* monoclinic As2S3 (arsenic(III) sulfide) (No. 12): MACE-MPA-0+D3(BJ) (machine-learned potential) incompressibility 25 GPa [measured: As2S3 (monoclinic alpha (orpiment), P21/c): bulk modulus = 13.3 GPa (300 K, high-pressure powder XRD)]